{"formula": "HgSnBi₂", "sg": "Fm-3m", "case": "Al_Sn center, 1/8 substitution", "xc": "DFT (r2SCAN)", "a-axis lattice constant [angstrom]": 7.729, "average bond length at the dopant site (8 nearest neighbors) [angstrom]": 2.957, "relative variation of the volume per atom [%]": 0.211}
{"formula": "Mg₃Pd₂In", "sg": "P4/mmm", "xc": "DFT (r2SCAN)", "a-axis lattice constant [angstrom]": 3.102, "cell parameter along the c axis [angstrom]": 11.19, "mass density [g/cm3]": 6.177, "average nearest-neighbor distance ⟨dNN⟩ [angstrom]": 2.788, "min. internuclear distance [angstrom]": 2.720}
{"formula": "PtSnS", "sg": "Pca2₁", "xc": "DFT (r2SCAN)", "a-axis lattice constant [angstrom]": 6.166, "lattice constant b [angstrom]": 6.172, "cell parameter along the c axis [angstrom]": 6.145}
{"formula": "NaCdSb", "sg": "P4/nmm", "xc": "DFT (r2SCAN)", "a-axis lattice constant [angstrom]": 4.639, "cell parameter along the c axis [angstrom]": 7.693}
{"formula": "K2Mg2AsBi", "sg": "P4mm", "case": "Ca substituting for Mg, 1 in 8", "xc": "DFT (r2SCAN)", "a-axis lattice constant [angstrom]": 4.789, "cell parameter along the c axis [angstrom]": 8.102, "average bond length at the dopant site (4 nearest neighbors) [angstrom]": 2.971, "relative variation of the volume per atom [%]": 2.759}
{"formula": "Ga₂Te₅", "sg": "I4/m", "case": "Al_Ga center, 1/16 substitution", "xc": "DFT (r2SCAN)", "a-axis lattice constant [angstrom]": 8.151, "cell parameter along the c axis [angstrom]": 6.920, "average bond length at the dopant site (4 nearest neighbors) [angstrom]": 2.649, "relative variation of the volume per atom [%]": 0.094}
{"formula": "perovskite CaSnO₃", "xc": "hybrid DFT (HSE06)", "a-axis lattice constant [angstrom]": 5.674, "lattice constant b [angstrom]": 7.888, "cell parameter along the c axis [angstrom]": 5.510, "measured": "a = 3.93 Å (E2_1 (perovskite type), on the paper's own axes)"}
{"formula": "Ga₇P₂As₂Sb₃", "sg": "P1", "case": "Al_Ga center (next to 4 Sb), 1/14 substitution", "xc": "DFT (r2SCAN)", "a-axis lattice constant [angstrom]": 4.110, "lattice constant b [angstrom]": 5.769, "cell parameter along the c axis [angstrom]": 14.88, "average bond length at the dopant site (4 nearest neighbors) [angstrom]": 2.612, "relative variation of the volume per atom [%]": 0.207}
{"formula": "PdWP₂", "sg": "P6₃/mmc", "case": "As_P center, 1/16 substitution", "xc": "DFT (r2SCAN)", "a-axis lattice constant [angstrom]": 3.422, "cell parameter along the c axis [angstrom]": 12.01, "average bond length at the dopant site (6 nearest neighbors) [angstrom]": 2.571, "relative variation of the volume per atom [%]": 0.701}
{"formula": "MgHg₆Te₇", "sg": "Cm", "xc": "DFT (r2SCAN)", "a-axis lattice constant [angstrom]": 8.040, "lattice constant b [angstrom]": 4.641, "cell parameter along the c axis [angstrom]": 26.61}
{"formula": "ordered HgSn₀.₅Si₀.₅As₂", "sg": "I-4", "xc": "DFT (r2SCAN)", "a-axis lattice constant [angstrom]": 6.023, "cell parameter along the c axis [angstrom]": 11.58, "mass density [g/cm3]": 6.703, "average nearest-neighbor distance ⟨dNN⟩ [angstrom]": 2.477, "min. internuclear distance [angstrom]": 2.375}
{"formula": "Hf₃Zr₄N₇", "sg": "R3", "xc": "DFT (r2SCAN)", "a-axis lattice constant [angstrom]": 8.530, "cell parameter along the c axis [angstrom]": 7.910}
{"formula": "ordered Ga₀.₅Al₀.₅P₀.₇₅Sb₀.₂₅", "sg": "Pm", "case": "Te_Sb center, 1/4 substitution", "xc": "DFT (r2SCAN)", "a-axis lattice constant [angstrom]": 5.603, "lattice constant b [angstrom]": 3.979, "cell parameter along the c axis [angstrom]": 7.987, "average bond length at the dopant site (4 nearest neighbors) [angstrom]": 2.697, "relative variation of the volume per atom [%]": -0.118}
{"formula": "Ir₄Cu", "sg": "I4/m", "xc": "DFT (r2SCAN)", "a-axis lattice constant [angstrom]": 6.008, "cell parameter along the c axis [angstrom]": 3.811, "mass density [g/cm3]": 20.10, "average nearest-neighbor distance ⟨dNN⟩ [angstrom]": 2.664, "min. internuclear distance [angstrom]": 2.664}
{"formula": "ordered Ga₃.₅Al₀.₅N₃P", "sg": "Pm", "xc": "DFT (r2SCAN)", "a-axis lattice constant [angstrom]": 5.455, "lattice constant b [angstrom]": 6.661, "cell parameter along the c axis [angstrom]": 5.826}
{"formula": "WTaAs₃", "sg": "C2/m", "xc": "DFT (r2SCAN)", "a-axis lattice constant [angstrom]": 13.77, "lattice constant b [angstrom]": 3.332, "cell parameter along the c axis [angstrom]": 9.960, "mass density [g/cm3]": 10.67, "average nearest-neighbor distance ⟨dNN⟩ [angstrom]": 2.531, "interaxial angle β in the conventional cell [degrees]": 126.6}
{"formula": "Zr3CN", "sg": "R3m", "case": "Mo substituting for Zr (next to 3 N), 1 in 21", "xc": "DFT (r2SCAN)", "a-axis lattice constant [angstrom]": 3.298, "cell parameter along the c axis [angstrom]": 23.71, "average bond length at the dopant site (3 nearest neighbors) [angstrom]": 2.260, "relative variation of the volume per atom [%]": -1.549}
{"formula": "sillimanite (Al₂SiO₅)", "sg": "Pnma", "case": "Cr_Al center (6-fold site), 1/8 substitution", "xc": "hybrid DFT (HSE06)", "a-axis lattice constant [angstrom]": 7.712, "lattice constant b [angstrom]": 5.799, "cell parameter along the c axis [angstrom]": 7.523, "average bond length at the dopant site (6 nearest neighbors) [angstrom]": 1.976, "relative variation of the volume per atom [%]": 1.226}
{"formula": "beta-HgS", "xc": "DFT (r2SCAN)", "a-axis lattice constant [angstrom]": 5.930, "measured": "a = 5.85 Å (zincblende, 300 K)"}
{"formula": "NbRhPtCu", "sg": "I-4m2", "case": "Pd substituting for Rh, 1 in 8", "xc": "DFT (r2SCAN)", "a-axis lattice constant [angstrom]": 3.932, "cell parameter along the c axis [angstrom]": 7.505, "average bond length at the dopant site (12 nearest neighbors) [angstrom]": 2.750, "relative variation of the volume per atom [%]": 0.215}
{"formula": "BaIrCu", "sg": "C2/m", "xc": "DFT (r2SCAN)", "a-axis lattice constant [angstrom]": 11.74, "lattice constant b [angstrom]": 4.444, "cell parameter along the c axis [angstrom]": 6.158, "mass density [g/cm3]": 8.874, "average nearest-neighbor distance ⟨dNN⟩ [angstrom]": 2.708, "interaxial angle β in the conventional cell [degrees]": 113.7}
{"formula": "HfTa₅N₆", "sg": "P-3m1", "case": "B_N center (site 3 of 3), 1/24 substitution", "xc": "DFT (r2SCAN)", "a-axis lattice constant [angstrom]": 2.947, "cell parameter along the c axis [angstrom]": 17.59, "average bond length at the dopant site (6 nearest neighbors) [angstrom]": 2.267, "relative variation of the volume per atom [%]": 0.877}
{"formula": "LaYBiTe", "sg": "R3m", "case": "Br_Te center, 1/7 substitution", "xc": "DFT (r2SCAN)", "a-axis lattice constant [angstrom]": 4.531, "cell parameter along the c axis [angstrom]": 22.14, "average bond length at the dopant site (6 nearest neighbors) [angstrom]": 3.292, "relative variation of the volume per atom [%]": -0.496}
{"formula": "TiFeNiAl", "sg": "F-43m", "xc": "DFT (r2SCAN)", "a-axis lattice constant [angstrom]": 5.838}
{"formula": "NiB", "sg": "Cmcm", "case": "P substituting for B, 1 in 12", "xc": "DFT (r2SCAN)", "a-axis lattice constant [angstrom]": 2.981, "lattice constant b [angstrom]": 7.365, "cell parameter along the c axis [angstrom]": 3.003, "average bond length at the dopant site (2 nearest neighbors) [angstrom]": 1.949, "relative variation of the volume per atom [%]": 4.383}
{"formula": "Zr₂O", "sg": "Pnnm", "xc": "DFT (r2SCAN)", "a-axis lattice constant [angstrom]": 5.166, "lattice constant b [angstrom]": 5.738, "cell parameter along the c axis [angstrom]": 3.215, "mass density [g/cm3]": 6.915, "average nearest-neighbor distance ⟨dNN⟩ [angstrom]": 2.289, "min. internuclear distance [angstrom]": 2.289}
{"formula": "Ba₄Au₅Ge₃", "sg": "Cm", "xc": "DFT (r2SCAN)", "a-axis lattice constant [angstrom]": 12.05, "lattice constant b [angstrom]": 4.673, "cell parameter along the c axis [angstrom]": 11.70}
{"formula": "KCu₂BiCl₆", "sg": "R-3", "xc": "DFT (r2SCAN)", "a-axis lattice constant [angstrom]": 6.896, "cell parameter along the c axis [angstrom]": 21.02}
{"formula": "YZr₄N₄", "sg": "I4/m", "case": "P_N center, 1/16 substitution", "xc": "DFT (r2SCAN)", "a-axis lattice constant [angstrom]": 7.494, "cell parameter along the c axis [angstrom]": 4.622, "average bond length at the dopant site (6 nearest neighbors) [angstrom]": 2.472, "relative variation of the volume per atom [%]": 2.941}
{"formula": "ilmenite-type MgGeO₃", "case": "Ti_Ge center, 1/8 substitution", "xc": "DFT (r2SCAN)", "a-axis lattice constant [angstrom]": 4.961, "cell parameter along the c axis [angstrom]": 13.74, "average bond length at the dopant site (6 nearest neighbors) [angstrom]": 1.967, "relative variation of the volume per atom [%]": 0.724}
{"formula": "Ca₂AgSi₃", "sg": "Fmmm", "xc": "DFT (r2SCAN)", "a-axis lattice constant [angstrom]": 8.295, "lattice constant b [angstrom]": 8.657, "cell parameter along the c axis [angstrom]": 14.35, "measured": "a = 8.315, b = 8.646, c = 14.391 Å (diffraction, on the paper's own axes)"}
{"formula": "CoTeO₃", "sg": "Pnma", "xc": "hybrid DFT (HSE06)", "remark": "not the ground state", "a-axis lattice constant [angstrom]": 6.017, "lattice constant b [angstrom]": 7.524, "cell parameter along the c axis [angstrom]": 5.352, "mass density [g/cm3]": 6.430, "average nearest-neighbor distance ⟨dNN⟩ [angstrom]": 1.942, "min. internuclear distance [angstrom]": 1.896}